DFT results

| Crystal | Symmetry | Case | Functional | Remark | Result | experimental value |
|---|---|---|---|---|---|---|
| tetragonal IrCrHf2 | P4/mmm | - | DFT-LDA | doubtful: it includes the strain energy of another functional's geometry | formation energy -0.42 eV per atom | - |
| hexagonal Rh6YGe4 | P-6m2 | - | r2SCAN meta-GGA | - | density of states within about 0.4 eV of the Fermi level 0.406 states/eV per atom | - |
| corundum-type V2O3 | R-3c | +3% uniaxial strain along [11-20], other dimensions held | HSE06 hybrid DFT | doubtful | computed band gap 0.92 eV | unstrained V2O3 (C2/c): band gap 0.6 eV (at an unstated temperature) |
| trigonal Hg2Cd2STe3 | P3m1 | +1% biaxial strain in the (0001) plane | DFT (PBEsol) | - | volume 32.3 Å³ per atom | - |
| CaCdZn2O4 | P3m1 | - | DFT-LDA | - | volume 13.8 Å³ per atom | - |
| orthorhombic SnNb2Ca2Ge | Cmcm | +1% uniaxial strain along [010] | SevenNet-l3i5 (machine-learned potential) | - | volume 23.7 Å³ per atom | - |
| tetragonal Mn2TiP2 | I4/mmm | - | DFT (PBEsol) | - | volume 12.3 Å³ per atom | - |
| RbPbAs | P63mc | - | GW (G₀W₀@PBE) | doubtful: the result may have an error that comes from the set-up or the analysis | computed band gap 0.64 eV | - |
| trigonal GeSi2 | P3m1 | - | DFT (PBEsol) | - | density 3.419 g/cm³; mean distance to the nearest neighbour 2.368 Å; lattice constant a 3.894 Å; lattice constant c 19.06 Å; mean distance from the Ge site to its 4 nearest neighbours 2.398 Å | - |
| tetragonal Fe2NbZr3 | P4/mmm | - | DFT-LDA | - | volume 16.4 Å³ per atom | - |
| monoclinic AuSi4Sb2 | C2/m | +2% biaxial strain in the (001) plane, other dimensions held | DFT-LDA | - | computed band gap 0.00 eV | - |
| BaMg6Cu2Au2 | Amm2 | on the lattice of BaMg6Ag2Au2 | DFT (PBEsol) | - | density of states within about 0.4 eV of the Fermi level 0.536 states/eV per atom | - |
| Y4Zn3Ga | R-3m | - | PET-OMat-S (machine-learned potential) | - | volume 22.9 Å³ per atom | - |
| tetragonal Cu2ScO4 | I41/a | - | DFT (PBEsol) | - | elastic constant C13 125.0 GPa; elastic constant C33 376.1 GPa; elastic constant C44 51.60 GPa; largest spin moment on one atom 0.226 μB; Poisson's ratio (Hill average) 0.357; longitudinal speed of sound in a polycrystal 6.774 km/s | - |
| tetragonal GaCo9Sc2 | P4/mmm | - | HISS | - | computed band gap 0.00 eV | - |
| orthorhombic Co2S | Cmcm | at 6 GPa | r2SCAN+D3(BJ) | - | lattice constant a 3.322 Å; lattice constant b 12.99 Å; lattice constant c 3.492 Å; density 6.610 g/cm³; mean distance to the nearest neighbour 2.133 Å; shortest distance from S to its first shell of neighbours 2.127 Å | - |
| hexagonal Fe2Al2BaO7 | P63/m | at 4.5 GPa | DFT (PBEsol) | - | computed band gap 0.21 eV | - |
| rhombohedral Ga4InNAs4 | R3m | - | HSE06 hybrid DFT | - | computed band gap 0.00 eV | - |
| monoclinic InYC3N6 | Cm | - | DD-PBE0 | - | computed band gap 3.23 eV | - |
| cubic RuSrBa2O6 | Fm-3m | - | PET-OMat-S (machine-learned potential) | - | lowest optical phonon at the zone centre (negative if imaginary) -97.16 cm⁻¹ | - |
| orthorhombic Pb4ZnSeTe4 | Imm2 | - | vdW-DF2 | - | mean electron effective mass 0.68 electron masses | - |
| rock-salt SnSb | - | - | BEEF-vdW | - | bulk modulus 45 GPa | - |
| monoclinic Ni2CaSb2 | C2/m | - | HSE06 hybrid DFT | - | computed band gap 0.00 eV | - |
| cubic InCuIrTi | F-43m | on the lattice of ZrIrCuIn | r2SCAN meta-GGA | - | mean distance to the nearest neighbour 2.804 Å; mean distance from the Ti site to its 8 nearest neighbours 2.804 Å | - |
| monoclinic Pt3PdSi4 | Cm | - | rSCAN | - | density of states within about 0.4 eV of the Fermi level 0.236 states/eV per atom | - |
| hexagonal MnCN2 | P63/mmc | - | r2SCAN meta-GGA | not the ground state | elastic constant C33 341.9 GPa; elastic constant C44 10.68 GPa; largest spin moment on one atom 4.413 μB; Poisson's ratio (Hill average) 0.372 | - |
| MgP2 | Cmce | - | LAK | doubtful: it includes the strain energy of another functional's geometry | formation energy -0.43 eV per atom | - |
| CsK5Sb2 | P3m1 | - | DFT (PBEsol) | - | volume 43.8 Å³ per atom | - |
| monoclinic SiC | Cm | - | DFT (PBEsol) | - | volume 11.2 Å³ per atom | SiC (R3m): volume 10.35 Å³/atom (diffraction) |
| orthorhombic TlU2Se6 | Immm | +3.6% biaxial strain in the (001) plane | HSE06 hybrid DFT | - | density of states within about 0.2 eV of the Fermi level 0.097 states/eV per atom; spin polarisation near the Fermi level 7.54 %; largest spin moment on one atom 1.934 μB | - |
| MnFe2Ni5 | Cmmm | - | DFT (PBEsol) | - | formation energy -0.02 eV per atom | - |
| trigonal Ag3NiBa2Si2 | P3m1 | - | r2SCAN meta-GGA | - | lattice constant a 4.400 Å; lattice constant c 11.38 Å; density 6.203 g/cm³; mean distance to the nearest neighbour 2.727 Å; shortest distance from Ag to its first shell of neighbours 2.596 Å; longest distance from Ag to its first shell of neighbours 2.772 Å | - |